Simulation summary

[DFT (r2SCAN)] orthorhombic Na₂S₂Zn (space group Ibam): volume = 20.9 Å³ per atom
[DFT (r2SCAN)] Ca2RuO4 (space group Pbca): volume = 12.7 Å³ per atom; vs experimental value: volume = 12.69 Å³/atom (diffraction)